Calculated properties

Within r2SCANh, NaYbP2S6 (No. 2) is found to have an E_f of -1.02 eV/atom.

spinel cobalt(II) chromite (No. 227) was studied in revTPSS, where its site-resolved spin magnetic moment of Co equals 2.29 μB and its site-resolved spin magnetic moment of Cr equals 2.35 μB.

Within r2SCANh, Cs2KMnF6 (No. 225) is found to have a computed smallest direct gap of 2.68 eV.

Experimentally, FeI2 (P-3m1) has an ordered moment of 3.7 μB (CdI2 type, for Fe). iron diiodide (No. 164) was studied in revPBE (remark: it relaxed far from the starting structure), where its site-resolved spin magnetic moment of Fe equals 3.48 μB.

When LaSe (Fm-3m) is measured, the volume is 27.60 Å³/atom (diffraction). Within DFT (LDA), rock-salt LaSe (Fm-3m) is found to have an atomic volume of 26.7 A^3/atom.

In the lab, HfC (Fm-3m) shows a bulk modulus of 241 GPa (298 K). NaCl-type hafnium(IV) carbide was studied in PBE+D3, where its K0 equals 244 GPa.

In the lab, Bi2Hg3S2Cl8 (C2/m) shows an optical gap of 3.26 eV (at an unstated temperature, by optical measurement). Within G0W0@r2SCAN, Bi2Hg3S2Cl8 (No. 12) (on the r2SCAN+rVV10 structure) is found to have a computed VBM–CBM gap of 4.63 eV.

When Co2MnGe (Fm-3m) is measured, the ordered moment is 0.93 μB (for Co, XMCD) and the ordered moment is 3.61 μB (for Mn, spin moment, neutron scattering). Heusler Co2MnGe was studied in DFT (r2SCAN), where its site-resolved spin magnetic moment of Co equals 1.04 μB and its site-resolved spin magnetic moment of Mn equals 3.17 μB.

In the lab, CoPdO2 (R-3m) shows a bulk modulus of 224 GPa (delafossite, 3rd-order Birch-Murnaghan fit, high-pressure XRD). delafossite palladium cobalt oxide was studied in B3LYP, where its K0 equals 210 GPa.

Measurements on SrCl2 (Fm-3m) find a formation enthalpy of -828 kJ/mol (standard enthalpy, from Born-Haber cycle data). Within HSE06+D3, fluorite-type strontium dichloride is found to have an E_f of -2.85 eV/atom.

V2GeC (P63/mmc) was studied in DFT (r2SCAN), where its cohesion energy equals 5.75 eV/atom.

nickel hexathiohypodiphosphate (No. 12) was studied in revTPSS (remark: it relaxed far from the starting structure), where its atomic volume equals 23.0 A^3/atom.

As measured, Ba2BiInS5 (Cmc21) has an optical gap of 1.55 eV (powder, 298 K, diffuse reflectance). Within DD-RSH-CAM with spin-orbit coupling, Ba2BiInS5 (No. 36) (on the r2SCAN+rVV10 structure) is found to have a computed VBM–CBM gap of 2.40 eV.

Measurements on NaAsSe2 (Pbca) find a volume of 26.13 Å³/atom (diffraction). NaAsSe2 (No. 61) was studied in RPBE, where its atomic volume equals 31.3 A^3/atom.

Within B3LYP, BaV2O6·H2O (No. 19) (remark: it relaxed far from the starting structure) is found to have an E_f of -2.45 eV/atom.

cryolite-type potassium hexafluoroyttrate (No. 14) was studied in HSE06+D3 (remark: the highest of several in any direction), where its ωLO(q → 0) equals 477 1/cm.

As measured, MgTiO3 (R-3) has a bulk modulus of 161 GPa (single crystal, high-pressure single-crystal X-ray diffraction). geikielite (magnesium titanium trioxide) was studied in r2SCAN0, where its K0 equals 192 GPa.

In the lab, ZnCr2S4 (Fd-3m) shows a volume of 17.78 Å³/atom (diffraction). kalininite (zinc thiochromite) was studied in vdW-DF2, where its atomic volume equals 19.4 A^3/atom.

As measured, BaFe2Se3 (Pnma) has a Debye temperature of 183 K (polycrystal, calorimetric, T^3 term of a T^3 + T^5 fit to low-temperature heat capacity). Within RPBE, BaFe2Se3 (No. 62) is found to have a longitudinal wave velocity vl of 2.69 km/s, a transverse sound velocity of 1.43 km/s and a Debye temperature (ΘD) of 152 K.

In the lab, NaNiO2 (C2/m) shows a = 5.319, b = 2.845, c = 5.583 Å (Rietveld refinement of powder X-ray and neutron diffraction, on the paper's own axes). O'3-sodium nickel dioxide was studied in vdW-DF-cx, where its lattice parameter a equals 5.389 Å, its b equals 2.837 Å, its c equals 5.552 Å and its β equals 110.86 °.

Within DFT-PBEsol, LHO pyrochlore (remark: the highest polar mode's) is found to have a TO phonon frequency at Γ of 491 1/cm.

B2 ZrIr was studied in AM05, where its net magnetic moment μ equals 0.00 μB per atom.

Experimentally, Cu3PS4 (Pmn21) has a = 7.282, b = 6.339, c = 6.075 Å (diffraction, on the paper's own axes). Within HSE06+D3, enargite-type copper(I) tetrathiophosphate is found to have a lattice parameter a of 7.160 Å, a b of 6.243 Å and a c of 5.999 Å.

In experiments on TmPt3 (Pm-3m), a = 4.042 Å (ordered Cu3Au type). Within DFT (LDA), L12 TmPt3 is found to have a lattice parameter a of 3.996 Å.